{"compound": "Zn3MnSeTe3", "space_group": "Amm2", "system": "at a pressure of 4 GPa", "method": "GGA-PBEsol", "mean atomic volume [Å3/atom]": 25.1}
{"compound": "NiPdPtFe", "space_group": "Pmmm", "method": "GGA-PBE", "remark": "doubtful: it includes the strain energy of another functional's geometry", "ΔHf [eV per atom]": -0.14}
{"compound": "SiO2 (silicon dioxide)", "space_group": "P1", "system": "biaxially strained by -3.6% in the (001) plane, cell otherwise fixed", "method": "GGA-PBEsol", "average nearest-neighbor distance [angstrom]": 1.615, "shortest Si nearest-neighbour distance [angstrom]": 1.602, "first-shell Si bond distance (max.) [angstrom]": 1.642}
{"compound": "WMoSe4", "space_group": "Pmma", "system": "+2% biaxial strain in the (100) plane", "method": "GLLB-SC", "computed energy gap [eV]": 1.17, "measured": "Mo0.5W0.5Se2 (monolayer, P63/mmc): optical gap 1.63 eV (monolayer, 12 K, photoluminescence)"}
{"compound": "InNi2Mn", "space_group": "Fm-3m", "method": "GGA-PBE", "D_calc [g/cm3]": 8.567, "average nearest-neighbor distance [angstrom]": 2.624, "a [angstrom]": 6.061, "average nearest-neighbor distance at the 8-coordinate Ni site [angstrom]": 2.624, "measured": "a = 6.07 Å (Cu2MnAl type)"}
{"compound": "ordered Hf0.75Zr0.25O2", "space_group": "C2/m", "method": "r²SCAN", "computed minimum vertical band gap [eV]": 4.385}
{"compound": "Cs6Cl5Br", "space_group": "Cmmm", "method": "PET-OMAD-S (machine-learned potential)", "ΔHf [eV per atom]": -1.98}
{"compound": "CuNi2Co", "space_group": "R3m", "system": "ε = +2.4% along [11-20], all other strain components zero", "method": "PET-OMat-S (machine-learned potential)", "E(ε) − E(0) [meV per atom]": 5.925, "uniaxial normal stress (compression negative) [GPa]": 6.925}
{"compound": "TiSnPb2O6", "space_group": "Fm-3m", "method": "SevenNet-0 (machine-learned potential)", "polycrystalline shear modulus in the Voigt-Reuss-Hill approximation [GPa]": 65.77, "Hill Young's modulus EH [GPa]": 174.1, "energy relative to the P4/mmm phase [meV per atom]": -10.39}
{"compound": "zinc-blende aluminum nitride", "system": "uniaxial strain ε = +0.75% along [111]", "method": "PBE+D4", "static εr": 8.4, "measured": "AlN (F-43m): static permittivity 8.07 (film, from the ellipsometric dielectric function)"}
{"compound": "CdZnF4", "space_group": "I41/a", "method": "GGA-PBE", "ΔHf [eV per atom]": -2.22}
{"compound": "ordered In0.75Ga0.25N", "space_group": "Pm", "system": "ε_biax = -1.5% in the (001) plane", "method": "DFT-LDA", "E(ε) − E(0) [meV per atom]": 5.627, "direction-averaged in-plane stress σip (positive for tension) [GPa]": -3.969}
{"compound": "SnNiCuPd", "space_group": "F-43m", "system": "at a pressure of 5 GPa", "method": "MACE-MPA-0 (machine-learned potential)", "mean atomic volume [Å3/atom]": 14.3}
{"compound": "LiNiO2 (lithium nickelate)", "space_group": "Imma", "method": "GGA-PBE", "total magnetic moment per atom [μB/atom]": 0.07}
{"compound": "InNi4", "space_group": "P-6m2", "method": "PET-OMat-S (machine-learned potential)", "C44 [GPa]": 57.88}
{"compound": "gamma'-MoC", "space_group": "P63/mmc", "method": "LAK", "remark": "doubtful: it includes the strain energy of another functional's geometry", "ΔHf [eV per atom]": 0.01, "measured": "MoC (phase not stated): formation enthalpy -28.5 kJ/mol (298.15 K)"}